V₃MoO₆ (R3) (using the Nb₃MoO₆ cell parameters) was studied in SCAN (remark: doubtful), where its density of states within about 0.2 eV of the Fermi energy equals 0.463 states/eV per atom, its spin polarisation in the vicinity of the Fermi level equals 78.20 % and its max. atomic spin moment m_s equals 2.009 Bohr magnetons.
In experiments on LaCu2 (P6/mmm) at ambient pressure, the volume is 20.81 Å³/atom (diffraction). Within GGA-PBEsol, LaCu₂ (P6/mmm) (external pressure of 3 GPa) is found to have an atomic volume of 19.0 Å³/atom.
GaBP₂ (R3m) was studied in GGA-PBE, where its bulk modulus K equals 103 GPa.
ordered CuI₀.₂₅Cl₀.₇₅ (P4̄3m) ((111) biaxial strain, ε = -3%) was studied in LDA, where its directionally averaged hole effective mass (harmonic mean) equals 0.943 m_e, its strain-induced change in total energy equals 5.609 meV/atom and its average in-plane normal stress (+ tensile, − compressive) equals -0.701 GPa.
Al4HfZrC5 (R3m) was studied in PET-OMAD-S (machine-learned potential), where its formation energy equals -0.41 eV/atom.
Within LDA, CuAsTe₂ (P4̄m2) is found to have a density of states within about 0.2 eV of the Fermi energy of 0.259 states/eV per atom and a mean carrier speed at the Fermi energy of 4.068 10⁵ m/s.
In the lab, Ag (Fm-3m) shows a shear modulus of 30.3 GPa (293 K, isotropic aggregate), a Young's modulus of 76 GPa (fcc), a C11 of 120 GPa (fcc, single crystal, 298 K), a C12 of 93 GPa (single crystal, 300 K), a C44 of 46.12 GPa (fcc, single crystal, 300 K) and a Poisson's ratio of 0.367 (isotropic). Within EAM (force field), Ag is found to have a VRH shear modulus G of 29.86 GPa, a Hill Young's modulus E_H of 81.77 GPa, a stiffness matrix element C11 of 124.8 GPa, a stiffness matrix element C12 of 93.82 GPa, a stiffness matrix element C44 of 46.27 GPa and a Voigt-Reuss-Hill Poisson ratio ν_VRH of 0.369.
Within MACE-MPA-0 (machine-learned potential), VNbO₄ (Cmmm) ((001) biaxial strain, ε = +3%) is found to have an atomic volume of 12.1 Å³/atom.
Within r²SCAN, Ba₂AlNbO₆ (P4/mmm) (remark: doubtful) is found to have a directionally averaged hole effective mass (harmonic mean) of 1.387 m_e.
CdTe ((001) biaxial strain, ε = -1%) was studied in Stillinger-Weber (force field), where its min. optical phonon freq. at Γ (imag. as negative) equals 204.5 cm^-1.
InAl₂GaO₆ (R3) was studied in PBE+D3 (remark: doubtful), where its directionally averaged hole effective mass (harmonic mean) equals 1.732 m_e.
V₂Ni (Fm3̄m) (external pressure of 6 GPa) was studied in MEAM (force field), where its min. optical phonon freq. at Γ (imag. as negative) equals 229.3 cm^-1.
Experimentally, Ga0.6In0.4P (alloy, F-43m) has an optical gap of 1.85 eV (continuous film 3-3.5 nm thick on GaP(111), made by In ion implantation and annealing, optical absorption edge extrapolation). Within GGA-PBEsol, In2Ga3P5 (I-4m2) is found to have a calculated band gap of 0.97 eV.
YInAlN₃ (P2₁) ([100], [010] shear strain component = +2.4%) was studied in PBE0, where its calculated lowest direct bandgap equals 4.048 eV.
Cs₂AuInCl₆ (Pmn2₁) was studied in GGA-PBE, where its a equals 4.138 Å, its unit-cell parameter b equals 10.39 Å, its c equals 15.59 Å, its ρ_calc equals 3.914 g cm⁻³, its mean NN distance equals 2.696 Å and its shortest Cl–neighbor distance in the first coordination shell equals 2.400 Å.
Within PBE+D3(BJ), 1T-NiTe₂ (P3̄m1) ((0001) biaxial strain, ε = -1%) (remark: without LO-TO splitting) is found to have a highest-frequency Γ mode without LO–TO splitting of 226 cm^-1.